rock-salt lithium bromide was studied in GGA-PBE, where its mean atomic volume equals 21 A^3/atom. In experiments on LiBr (Fm-3m), the volume is 20.81 Å³/atom (diffraction). aluminium was studied in GGA-PBEsol, where its mean atomic volume equals 16 A^3/atom. As measured, it has a volume of 16.60 Å³/atom (diffraction). A neutral Al vacancy (site 3 of 5) in TiMoAl10 (P312) (36-atom cell) was studied in LDA (remark: doubtful), where its electronic density of states near the Fermi level (within about 0.4 eV) equals 0.592 states/eV per atom. Within r²SCAN, the V_Mg[0] defect (next to 3 S and 1 Se) in ordered MgS₀.₅Se₀.₅ (R3m) (calculated in a cell of 32 atoms) is found to have a net spin magnetisation per cell of 2 μ_B and a largest on-site spin moment of 0.381 μ_B.